Computed values

revTPSS gives orthorhombic Pb2HfNbO6 in Pmm2, no. 25 a near-Fermi-level density of states (DOS, window half-width ≈ 0.2 eV) of 0.350 states/eV per atom. WC gives rhombohedral PdNi in R-3m, no. 166 ((0001)-plane biaxial strain: +2%) a near-Fermi-level density of states (DOS, window half-width ≈ 0.2 eV) of 1.568 states/eV per atom, an average Fermi velocity of 2.883 10⁵ m/s, a spin polarization near the Fermi level of -79.43 %, a maximum site-projected spin moment of 0.826 Bohr magnetons, an energy difference ΔE with respect to the unstrained lattice of 12.63 meV/atom and a mean in-plane stress σ∥ (positive = tensile) of 7.362 GPa. GGA-PBE predicts that orthorhombic AuAg2Sn3 in Fmm2, no. 42 (-1% strain applied along the [100] axis) has a near-Fermi-level density of states (DOS, window half-width ≈ 0.2 eV) of 0.345 states/eV per atom. MS2 predicts that hexagonal ScFeGe in P-62m, no. 189 has a near-Fermi-level density of states (DOS, window half-width ≈ 0.2 eV) of 0.642 states/eV per atom, a spin polarization near the Fermi level of -24.78 % and a maximum site-projected spin moment of 2.322 Bohr magnetons. Experimentally, it has an ordered moment of 0.53 μB (hexagonal Fe2P-type, single crystal, for Fe, 4 K, single-crystal neutron diffraction). LDA (VWN) predicts that trigonal NbVS3Te in P3m1, no. 156 has a near-Fermi-level density of states (DOS, window half-width ≈ 0.2 eV) of 0.728 states/eV per atom, a spin polarization near the Fermi level of -0.24 % and a maximum site-projected spin moment of 0.519 Bohr magnetons. LDA gives β-Cr2N in P-31m, no. 162 a near-Fermi-level density of states (DOS, window half-width ≈ 0.2 eV) of 0.983 states/eV per atom. r²SCAN predicts that tetragonal Cd2InSbO2 in I4/mmm, no. 139 (P = 7.5 GPa) has a near-Fermi-level density of states (DOS, window half-width ≈ 0.2 eV) of 0.093 states/eV per atom. GGA-PBE gives tetragonal BaFeCoAs2 in I-4m2, no. 119 ((100)-plane biaxial strain: -1.2%) a near-Fermi-level density of states (DOS, window half-width ≈ 0.2 eV) of 0.565 states/eV per atom, an energy difference ΔE with respect to the unstrained lattice of 2.915 meV/atom and a mean in-plane stress σ∥ (positive = tensile) of -1.899 GPa. AM05 predicts that WC-type VN in P-6m2 (remark: doubtful) has a near-Fermi-level density of states (DOS, window half-width ≈ 0.2 eV) of 0.146 states/eV per atom. GGA-PBEsol predicts that Cr2OSe in R-3m (remark: not the ground state) has a near-Fermi-level density of states (DOS, window half-width ≈ 0.2 eV) of 0.664 states/eV per atom, an average Fermi velocity of 2.996 10⁵ m/s, a spin polarization near the Fermi level of 55.97 % and a maximum site-projected spin moment of 3.455 Bohr magnetons. r²SCAN+rVV10 predicts that rhombohedral ZrHf2Nb2N5 in R3m, no. 160 has a near-Fermi-level density of states (DOS, window half-width ≈ 0.2 eV) of 0.348 states/eV per atom. GGA-PBEsol predicts that rock-salt VH in Fm-3m has a near-Fermi-level density of states (DOS, window half-width ≈ 0.2 eV) of 0.784 states/eV per atom and an average Fermi velocity of 3.080 10⁵ m/s. GGA-PBE predicts that CrTiHfN3 in P3m1 (-2% biaxial strain in the (0001) plane) has a near-Fermi-level density of states (DOS, window half-width ≈ 0.2 eV) of 0.375 states/eV per atom, a spin polarization near the Fermi level of 2.19 %, a maximum site-projected spin moment of 2.244 Bohr magnetons, an energy difference ΔE with respect to the unstrained lattice of 12.81 meV/atom and a mean in-plane stress σ∥ (positive = tensile) of -10.46 GPa. GGA-PBE predicts that rhombohedral MoTi3Ge4 in R3, no. 146 has a near-Fermi-level density of states (DOS, window half-width ≈ 0.2 eV) of 0.761 states/eV per atom. PBE+SOC predicts that β-MgPd3 in Pm-3m, no. 221 has a near-Fermi-level density of states (DOS, window half-width ≈ 0.2 eV) of 0.930 states/eV per atom and an average Fermi velocity of 3.064 10⁵ m/s. LDA predicts that hexagonal RuBr3 in P6_3/mcm, no. 193 ((0001)-plane biaxial strain: +2.4%) has a near-Fermi-level density of states (DOS, window half-width ≈ 0.2 eV) of 0.676 states/eV per atom, an energy difference ΔE with respect to the unstrained lattice of 4.774 meV/atom and a mean in-plane stress σ∥ (positive = tensile) of 1.243 GPa. r²SCAN predicts that hexagonal CoIn3 in P6_3/mmc, no. 194 (remark: doubtful) has a near-Fermi-level density of states (DOS, window half-width ≈ 0.2 eV) of 0.678 states/eV per atom. GGA-PBEsol gives cubic WC in Fm-3m, no. 225 ((110)-plane biaxial strain: -1%) a near-Fermi-level density of states (DOS, window half-width ≈ 0.2 eV) of 0.513 states/eV per atom, an energy difference ΔE with respect to the unstrained lattice of 3.997 meV/atom and a mean in-plane stress σ∥ (positive = tensile) of -6.830 GPa. MS2 gives GaAlCO in P3m1 (at 10 GPa) (remark: doubtful: the average over energy may be far from the value at the Fermi level itself, and can even change the other way) a near-Fermi-level density of states (DOS, window half-width ≈ 0.2 eV) of 0.088 states/eV per atom. GGA-PBE gives Fe2CoNi5 in P4/mmm a near-Fermi-level density of states (DOS, window half-width ≈ 0.2 eV) of 0.598 states/eV per atom, a spin polarization near the Fermi level of -49.78 % and a maximum site-projected spin moment of 2.768 Bohr magnetons. LAK gives tetragonal LaTiO2S in P4/mmm, no. 123 a near-Fermi-level density of states (DOS, window half-width ≈ 0.2 eV) of 0.379 states/eV per atom. r²SCAN predicts that trigonal In3NAs2 in P3m1, no. 156 (same cell size and shape as In3NP2) has a near-Fermi-level density of states (DOS, window half-width ≈ 0.2 eV) of 0.095 states/eV per atom. GGA-PBE gives tetragonal HfNbC2 in P4/mmm, no. 123 (+1.6% biaxial (100) strain at constant perpendicular cell length) a near-Fermi-level density of states (DOS, window half-width ≈ 0.2 eV) of 0.317 states/eV per atom, an average Fermi velocity of 6.811 10⁵ m/s, an energy difference ΔE with respect to the unstrained lattice of 12.03 meV/atom and a mean in-plane stress σ∥ (positive = tensile) of 9.919 GPa. r²SCAN gives tetragonal ordered Mg0.5Zn0.5Au3 in P4/mmm, no. 123 a near-Fermi-level density of states (DOS, window half-width ≈ 0.2 eV) of 0.299 states/eV per atom. GGA-PBE predicts that rhombohedral TiTaCAl in R3m, no. 160 (same cell size and shape as TiTaCSi) has a near-Fermi-level density of states (DOS, window half-width ≈ 0.2 eV) of 0.357 states/eV per atom and an average Fermi velocity of 3.720 10⁵ m/s. revPBE predicts that cubic FeCoNi2 in F-43m, no. 216 has a near-Fermi-level density of states (DOS, window half-width ≈ 0.2 eV) of 1.129 states/eV per atom, an average Fermi velocity of 2.222 10⁵ m/s, a spin polarization near the Fermi level of -71.97 % and a maximum site-projected spin moment of 2.806 Bohr magnetons. optB88-vdW gives orthorhombic AgCu2Sn in Amm2, no. 38 ((100)-plane biaxial strain: -0.75%) a near-Fermi-level density of states (DOS, window half-width ≈ 0.2 eV) of 0.275 states/eV per atom, an energy difference ΔE with respect to the unstrained lattice of 1.432 meV/atom and a mean in-plane stress σ∥ (positive = tensile) of -0.836 GPa. r²SCAN gives monoclinic IrNi2Cu2Al5 in Cm, no. 8 (+2% biaxial (001) strain at constant perpendicular cell length) a near-Fermi-level density of states (DOS, window half-width ≈ 0.2 eV) of 0.352 states/eV per atom. RPBE predicts that hcp Nb has a near-Fermi-level density of states (DOS, window half-width ≈ 0.2 eV) of 1.434 states/eV per atom, an average Fermi velocity of 4.602 10⁵ m/s and an E − E_bcc of 287.8 meV/atom. r²SCAN predicts that orthorhombic Ti2NiSi6 in Immm, no. 71 has a near-Fermi-level density of states (DOS, window half-width ≈ 0.2 eV) of 0.506 states/eV per atom. GGA-PBE predicts that cubic K2WAuF6 in Fm-3m, no. 225 (remark: doubtful: a missing or small moment may come from starting with too little spin, or none) has a near-Fermi-level density of states (DOS, window half-width ≈ 0.2 eV) of 1.280 states/eV per atom. r²SCAN predicts that tetragonal Th2BiN2 in I4/mmm, no. 139 (P = 2 GPa) has a near-Fermi-level density of states (DOS, window half-width ≈ 0.2 eV) of 0.165 states/eV per atom.